DFT results

At the GFN1-xTB (tight binding) level, ordered Si₀.₂₅Ge₀.₇₅ (P-4m2, tetragonal) shows a volume of 23.7 Å^3/atom.

According to r2SCAN meta-GGA, LuYSiGeO₇ (P1, triclinic) has a volume of 13.3 Å^3/atom.

According to rev-vdW-DF2, the (110) face of ordered Sn₀.₇₅Si₀.₂₅ (I-42d, tetragonal) (11.2 Å slab) has a work function of 4.37 eV.

At the rVV10 level, a sheet of PbBr2 (P63mc) (2 layers) shows an EA of 4.53 eV.

At the DFT (PBEsol) level, a substitutional germanium impurity at the aluminum site (next to 4 As) in Al₃As₂Sb (I-4m2, tetragonal) (1 out of 15) shows a unit-cell edge length a of 4.147 Å, a length of lattice vector c of 17.54 Å, an avg. dopant–NN distance (4 neighbors) of 2.560 Å and a relative change in volume per atom of 0.776 %.

At the LAK level, NiCoAsP (Pmm2, orthorhombic) (remark: doubtful: it includes the strain energy of another functional's geometry) shows a formation energy from the elements of -0.12 eV atom⁻¹.

According to r2SCAN meta-GGA, ordered Sn₀.₂₅Si₀.₇₅C (P-43m, cubic) has a unit-cell edge length a of 4.526 Å.

At the DFT (PBE) level, zinc-blende GaAs (F-43m) shows a unit-cell edge length a of 5.768 Å. In experiments on GaAs (F-43m), a = 5.646 Å.

According to DFT (PBE), a neutral hydrogen vacancy (next to 4 Ti) in ordered Zr₀.₅Ti₀.₅H (P-4m2, tetragonal) (relative to the pure elements, supercell of 32 atoms) has an energy of formation of 0.95 eV.

At the DFT (PBEsol) level, the (11-20) face of ZrLu₂Ba (P-6m2, hexagonal) (3.5 Å slab) shows a work function of 2.65 eV.

At the DFT-LDA level, TiZrCaSrO₆ (I-4, tetragonal) shows a theoretical E_g of 2.86 eV.

At the DFT (PBE) level, α-Sn (Fd-3m, cubic) shows a volume of 36.8 Å^3/atom. In experiments on it, the volume is 34.19 Å³/atom (diffraction).

At the DFT (PBE) level, Se substituting for P in zinc-blende AlP (F-43m) (1 in 27) shows a ΔE_sub of 0.48 eV.

At the RPBE level, the (111) face of vacancy-ordered double perovskite SnCs₂Br₆ (Fm-3m, cubic) (6.2 Å slab) shows an ionization energy of 6.08 eV.

At the revPBE+D3(BJ) level, the (11-20) face of BiNaS₂ (R-3m, rhombohedral) (16.3 Å slab) shows an ionization energy of 4.71 eV.

According to HSE06 hybrid DFT, Al2NP (P3m1) has a theoretical minimum direct energy gap of 0.222 eV.

At the MS2 level, the (100) face of HgK₂O₂ (I4/mmm, tetragonal) (7.8 Å slab) shows an ionization energy of 2.86 eV.

At the rev-vdW-DF2 level, a (010) film of ordered Ta₀.₂₅Nb₀.₇₅Ru (thickness ≈ 12 Å, indices referred to the ordered cell, Ti substituted for the outermost Nb) shows a density of states N(E) averaged over approximately E_F ± 0.2 eV of 1.113 states/eV per atom.

According to PET-MAD-S 1.6 (machine-learned potential), a neutral phosphorus vacancy (site 1 of 2) in ordered NbAs₀.₅P₀.₅ (Cc, monoclinic) (relative to the pure elements, supercell of 32 atoms) has an energy of formation of 4.33 eV.

According to DFT (PBE), the (100) face of NiPtSi₂ (Pmn2₁, orthorhombic) (7.0 Å slab) has a γ_surf of 1.57 J m-2.

According to r2SCAN meta-GGA, a substitutional tin impurity at the gallium site in Ga₂IrLi (Fm-3m, cubic) (1 out of 16) has a unit-cell edge length a of 6.066 Å, an avg. dopant–NN distance (8 neighbors) of 2.691 Å and a relative change in volume per atom of 1.828 %.

According to HSE06@PBE, AlGa₂AsSb₂ (Imm2, orthorhombic) has a theoretical E_g of 0.80 eV.

At the DFT (PBEsol) level, the (001) face of fcc Au (4.1 Å slab) shows a density of states N(E) averaged over approximately E_F ± 0.2 eV of 0.372 states/eV per atom.

According to PBE+D3(BJ), a neutral Sn-on-Se antisite (next to 3 Sn) in SnZnSe2 (R3m) (28-atom cell) has a mean outward NN displacement Δr around the defect of -0.116 Å and a maximum host-atom displacement of 0.122 Å.

According to LAK, AlGaSc₂O₆ (R3, rhombohedral) has a theoretical widest DOS gap near the Fermi level E_F of 5.190 eV and a theoretical energy gap between occupied and unoccupied states of 5.190 eV.

According to DFT (PBE), the (010) face of ordered Ta₀.₅Nb₀.₅P (Imm2, orthorhombic) (6.7 Å slab) has a work function of 4.75 eV.

At the DFT-LDA level, antifluorite Na₂Se shows a formation energy from the elements of -1.05 eV atom⁻¹. In experiments on it, the formation enthalpy is -343.2 kJ/mol.

At the HSE06@PBE level, the (11-20) surface of InAl2Sb3 (P3m1) (9.0 Å film) shows a theoretical minimum direct energy gap of 1.716 eV.

At the PET-OMAD-S (machine-learned potential) level, the (11-20) surface of CdZnTe2 (R3m) (6.8 Å film) shows a γ_surf of 0.28 J m-2.

At the DFT (PBE) level, Ti substituting for Ta in Li2TaNbO6 (R3) (1 in 4) shows a ΔE_sub of 2.38 eV.

According to MACE-MPA-0 (machine-learned potential), a neutral molybdenum vacancy (next to 3 S and 3 Se) in ordered MoS₁.₅Se₀.₅ (Pmn2₁, orthorhombic) (relative to the pure elements, supercell of 24 atoms) (remark: doubtful: it includes the strain energy of another functional's geometry) has an energy of formation of 4.67 eV.

At the PBE+D3 level, the (11-20) face of HgCdSSe (R3m, rhombohedral) (6.5 Å slab) shows a theoretical E_g of 1.18 eV.